First-principles data

Within r²SCAN, Pt₁₂Ni₃CuNb₈ in No. 166 is found to have a cell volume per atom of 15.6 A^3/atom.
Ga₂Mg₂Te₂Se₃ in No. 164 was studied in LDA, where its cell volume per atom equals 25.0 A^3/atom.
ordered InP₀.₂Sb₀.₈ in No. 65 was studied in r²SCAN, where its cell volume per atom equals 27.6 A^3/atom.
Measurements on CuLa3GeS7 (P63) find a volume of 22.41 Å³/atom (296 K, diffraction). Within r²SCAN, CuLa₃GeS₇ in No. 173 is found to have a cell volume per atom of 22.9 A^3/atom.
Within r2SCAN+D3(BJ), Ag₂TeBr₆ in No. 148 (R3 order with 33% unlike pairs) is found to have a cell volume per atom of 27.2 A^3/atom.
Within SG4, Mo₅Ta₃ in No. 123 is found to have a cell volume per atom of 16.1 A^3/atom.
Within HSE12s, CrPS₂ in No. 12 is found to have a cell volume per atom of 18.4 A^3/atom.
Within SevenNet-0 (machine-learned potential), Ba2Au4Zn3Ga in P-4m2 is found to have a cell volume per atom of 23.5 A^3/atom.
Ti₃C₂As in No. 194 (-2% biaxial strain in the (10-10) plane) was studied in HSE06, where its cell volume per atom equals 11.7 A^3/atom.
Within SevenNet-0+D3(BJ) (machine-learned potential), In4Al2P5As in P3m1 is found to have a cell volume per atom of 24.1 A^3/atom.
In the lab, unstrained WC (P-6m2) shows a volume of 10.32 Å³/atom (diffraction). delta-WC (+2.4% uniaxial strain along [1-100]) was studied in PBEsol, where its cell volume per atom equals 10.4 A^3/atom.
TlKI₂ in No. 166 (at 2 GPa) was studied in r²SCAN, where its cell volume per atom equals 39.9 A^3/atom.
Ga₂Co₂Ge in No. 164 (+1% biaxial strain in the (0001) plane) was studied in PBEsol, where its cell volume per atom equals 13.5 A^3/atom.
As measured, C5H5BrClN (Pca21) at ambient pressure has a volume of 12.89 Å³/atom (297 K, diffraction). C₅H₅BrClN in No. 29 (at 0.5 GPa) was studied in PET-OMat-S+D3(BJ) (machine-learned potential), where its cell volume per atom equals 12.1 A^3/atom.
Y3Cu2In3 in P-62m was studied in PBEsol, where its cell volume per atom equals 22.1 A^3/atom.
Zn₃FeHf₄ in No. 123 (spins alternating (001) planes) was studied in r²SCAN, where its cell volume per atom equals 17.3 A^3/atom.
Within r²SCAN, ScZn₂LiO₄ in No. 82 is found to have a cell volume per atom of 12.0 A^3/atom.
Zr2S3Se in Fmm2 (at 12 GPa) was studied in rVV10, where its cell volume per atom equals 17.6 A^3/atom.
Ta₆CN₅ in No. 38 was studied in optPBE-vdW, where its cell volume per atom equals 11.8 A^3/atom.
When K2FeF5 (C2/m) is measured, the volume is 15.10 Å³/atom (296 K, diffraction). Within PET-OMat-S (machine-learned potential), K2FeF5 in P4/mmm is found to have a cell volume per atom of 18.4 A^3/atom.
Within rev-vdW-DF2, Ge₃C₂ in No. 119 (at 2 GPa) is found to have a cell volume per atom of 14.1 A^3/atom.
Within HSE06, Sr2Ir4InGe3 in P-4m2 is found to have a cell volume per atom of 19.4 A^3/atom.
Within r²SCAN, GaBN₂ in No. 160 is found to have a cell volume per atom of 8.6 A^3/atom.
ordered Sn₂Ge₀.₅Si₀.₅C in No. 6 (at 4 GPa) was studied in r²SCAN, where its cell volume per atom equals 21.1 A^3/atom.